When orthorhombic Ni4CoSi10 in Immm, no. 71 (+1% (010) biaxial strain) is calculated with DFT (PBEsol), the a is 3.835 angstrom, the lattice constant b is 5.287 angstrom, the cell length c is 19.15 angstrom, the ρ is 4.915 g cm⁻³, the mean nearest-neighbour distance is 2.311 angstrom and the d_min(Si–first shell) is 2.298 angstrom.
When monoclinic GaAl2In3P3As3 in Cm, no. 8 (-2% strain applied along the [001] axis) is calculated with DFT (PBEsol), the a is 7.063 angstrom, the lattice constant b is 12.35 angstrom, the cell length c is 6.923 angstrom, the ρ is 4.558 g cm⁻³, the mean nearest-neighbour distance is 2.419 angstrom and the d_min(In–first shell) is 2.516 angstrom.
We ran DFT (PBEsol) on GaMo2C MAX phase (-1.6% strain applied along the [1-100] axis) and found that its a is 2.999 angstrom, its cell length c is 13.19 angstrom, its ρ is 8.777 g cm⁻³, its mean nearest-neighbour distance is 2.254 angstrom, its d_min(Ga–first shell) is 2.736 angstrom and its longest Ga–neighbour distance in the first coordination sphere is 3.035 angstrom. In experiments on unstrained GaMo2C (MAX phase, P63/mmc), a = 3.01, c = 13.18 Å. In experiments on unstrained GaMo2C (P63/mmc), the density is 8.79 g/cm³ (theoretical density from lattice parameters).
We ran DFT (PBE) on orthorhombic In4AuNi6Pd in Pmm2, no. 25 (+0.8% (001) biaxial strain) and found that its a is 4.455 angstrom, its lattice constant b is 5.234 angstrom, its cell length c is 8.816 angstrom, its ρ is 9.007 g cm⁻³, its mean nearest-neighbour distance is 2.569 angstrom and its d_min(Pd–first shell) is 2.536 angstrom.
We ran DFT (PBEsol) on rhombohedral Hf2NiFeO6 in R3, no. 146 (+3% (0001) biaxial strain) and found that its a is 5.464 angstrom, its cell length c is 13.37 angstrom, its ρ is 8.178 g cm⁻³, its mean nearest-neighbour distance is 2.068 angstrom, its d_min(Ni–first shell) is 2.133 angstrom and its longest Ni–neighbour distance in the first coordination sphere is 2.156 angstrom.
We ran DFT (PBE) on AlB2-type LuSi2 and found that its a is 4.096 angstrom, its cell length c is 3.784 angstrom, its ρ is 6.980 g cm⁻³, its mean nearest-neighbour distance is 2.586 angstrom, its d_min(Lu–first shell) is 3.029 angstrom and its longest Lu–neighbour distance in the first coordination sphere is 3.029 angstrom. Experiment gives it a = 3.745, c = 4.05 Å (AlB2 type). Experiment gives LuSi2 (phase not stated) a density of 7.81 g/cm³ (X-ray density).
We ran DFT (r2SCAN) on monoclinic ordered Zr0.25Ti0.75Si0.5Ge0.5 in Pm, no. 6 and found that its a is 5.144 angstrom, its lattice constant b is 3.679 angstrom, its cell length c is 7.278 angstrom, its ρ is 5.616 g cm⁻³, its mean nearest-neighbour distance is 2.549 angstrom and its ∠(a, c) of the conventional cell is 110.5 degrees.
When monoclinic In2GeSiO7 in Cm, no. 8 (-3% (001) biaxial strain) is calculated with DFT (PBEsol), the a is 6.323 angstrom, the lattice constant b is 8.539 angstrom, the cell length c is 4.999 angstrom, the ρ is 5.526 g cm⁻³, the mean nearest-neighbour distance is 1.769 angstrom and the d_min(In–first shell) is 2.062 angstrom.
When a 2D sheet of WS2 is calculated with DFT (PBEsol), the a is 3.145 angstrom, the mean nearest-neighbour distance is 2.399 angstrom, the height difference Δz between the highest and lowest atoms is 3.137 angstrom, the d_min(W–first shell) is 2.399 angstrom and the longest W–neighbour distance in the first coordination sphere is 2.399 angstrom.
When tetragonal HgMg2SeTe2 in I-4m2, no. 119 is calculated with DFT (PBEsol), the a is 4.505 angstrom, the cell length c is 18.43 angstrom, the ρ is 5.179 g cm⁻³, the mean nearest-neighbour distance is 2.697 angstrom, the d_min(Hg–first shell) is 2.806 angstrom and the longest Hg–neighbour distance in the first coordination sphere is 2.806 angstrom.
We ran DFT (PBE) on rhombohedral ordered ScTa0.5Nb0.5Se3 in R3, no. 146 (pressurized to 0.5 GPa) and found that its a is 6.303 angstrom, its cell length c is 19.52 angstrom, its ρ is 6.212 g cm⁻³, its mean nearest-neighbour distance is 2.652 angstrom, its d_min(Sc–first shell) is 2.660 angstrom and its longest Sc–neighbour distance in the first coordination sphere is 2.692 angstrom.
We ran DFT (PBEsol) on tetragonal SnHfSr3O7 in I4mm, no. 107 (+1.5% (001) biaxial strain) and found that its a is 4.145 angstrom, its cell length c is 20.47 angstrom, its ρ is 6.348 g cm⁻³, its mean nearest-neighbour distance is 2.170 angstrom, its d_min(Sr–first shell) is 2.367 angstrom and its longest Sr–neighbour distance in the first coordination sphere is 2.931 angstrom.
We ran DFT (PBEsol) on hexagonal Na3Sb (+0.75% (0001) biaxial strain) and found that its a is 5.344 angstrom, its cell length c is 9.420 angstrom, its ρ is 2.719 g cm⁻³, its mean nearest-neighbour distance is 3.109 angstrom, its d_min(Sb–first shell) is 3.085 angstrom and its longest Sb–neighbour distance in the first coordination sphere is 3.465 angstrom. In experiments on unstrained Na3Sb (hP8, P63/mmc), a = 5.37 Å. In experiments on unstrained Na3Sb (hexagonal, P63/mmc), the density is 2.68 g/cm³ (calculated from X-ray cell).
We ran DFT (r2SCAN) on D022 Al3V (+2.4% (001) biaxial strain) and found that its a is 3.832 angstrom, its cell length c is 8.161 angstrom, its ρ is 3.655 g cm⁻³, its mean nearest-neighbour distance is 2.709 angstrom, its d_min(Al–first shell) is 2.709 angstrom and its longest Al–neighbour distance in the first coordination sphere is 2.799 angstrom. Experiment gives unstrained Al3V (I4/mmm) a = 3.777, c = 8.324 Å (powder X-ray diffraction).
When tetragonal TaTiVC3 in I4mm, no. 107 (+0.8% (001) biaxial strain) is calculated with DFT (PBEsol), the a is 3.073 angstrom, the cell length c is 12.82 angstrom, the ρ is 8.662 g cm⁻³, the mean nearest-neighbour distance is 2.088 angstrom, the d_min(Ti–first shell) is 2.066 angstrom and the longest Ti–neighbour distance in the first coordination sphere is 2.205 angstrom.
When orthorhombic SnPd3 in Pmmn, no. 59 (-0.8% (100) biaxial strain) is calculated with DFT (PBEsol), the a is 4.628 angstrom, the lattice constant b is 5.668 angstrom, the cell length c is 4.743 angstrom, the ρ is 11.69 g cm⁻³, the mean nearest-neighbour distance is 2.752 angstrom and the d_min(Sn–first shell) is 2.751 angstrom.
When trigonal Cu5Nb2Ti3 in P3m1, no. 156 (pressurized to 10 GPa) is calculated with DFT (r2SCAN), the a is 2.684 angstrom, the cell length c is 22.15 angstrom, the ρ is 7.776 g cm⁻³, the mean nearest-neighbour distance is 2.588 angstrom and the average Nb-site bond length (12 nearest neighbors) is 2.852 angstrom.
When hexagonal WZrC2 in P-6m2, no. 187 (+2.4% strain applied along the [1-100] axis) is calculated with DFT (PBEsol), the a is 3.088 angstrom, the cell length c is 5.767 angstrom, the ρ is 10.60 g cm⁻³, the mean nearest-neighbour distance is 2.235 angstrom, the d_min(Zr–first shell) is 2.369 angstrom and the longest Zr–neighbour distance in the first coordination sphere is 2.371 angstrom.
We ran rev-vdW-DF2 on monoclinic ordered As2Se0.5S0.5 in Pc, no. 7 and found that its a is 6.373 angstrom, its lattice constant b is 10.72 angstrom, its cell length c is 3.921 angstrom, its ρ is 5.157 g cm⁻³, its mean nearest-neighbour distance is 2.410 angstrom and its ∠(a, c) of the conventional cell is 99.25 degrees.
We ran PBE+D3(BJ) on orthorhombic AlTaF5 in Immm, no. 71 (+4.5% (001) biaxial strain) and found that its a is 3.543 angstrom, its lattice constant b is 7.464 angstrom, its cell length c is 7.755 angstrom, its ρ is 4.906 g cm⁻³, its mean nearest-neighbour distance is 1.850 angstrom and its d_min(Al–first shell) is 1.771 angstrom.
When rhombohedral AlScO3 in R3c, no. 161 (+1.5% (0001) biaxial strain) is calculated with DFT (PBEsol), the a is 5.146 angstrom, the cell length c is 12.99 angstrom, the ρ is 4.011 g cm⁻³, the mean nearest-neighbour distance is 1.930 angstrom, the d_min(Al–first shell) is 1.893 angstrom and the longest Al–neighbour distance in the first coordination sphere is 1.977 angstrom. Experiment gives unstrained AlScO3 (perovskite, Pnma) a density of 4.28 g/cm³.
We ran PBE+D3(BJ) on tetragonal AlBi2Pd3I2 in I-4m2, no. 119 and found that its a is 3.753 angstrom, its cell length c is 27.86 angstrom, its ρ is 8.618 g cm⁻³, its mean nearest-neighbour distance is 2.834 angstrom, its d_min(I–first shell) is 3.117 angstrom and its longest I–neighbour distance in the first coordination sphere is 3.117 angstrom.
When tetragonal LaB2C2 in P4/mbm, no. 127 (+1% strain applied along the [110] axis) is calculated with DFT (PBEsol), the a is 5.401 angstrom, the cell length c is 3.905 angstrom, the ρ is 5.381 g cm⁻³, the mean nearest-neighbour distance is 1.791 angstrom, the d_min(La–first shell) is 2.806 angstrom and the longest La–neighbour distance in the first coordination sphere is 2.871 angstrom. Measurements on unstrained LaB2C2 (P4/mbm) find a = 5.402, c = 3.959 Å (diffraction).
We ran PBE+U on tetragonal Gd2SrSe4 in I-42d, no. 122 and found that its a is 8.975 angstrom and its cell length c is 8.950 angstrom.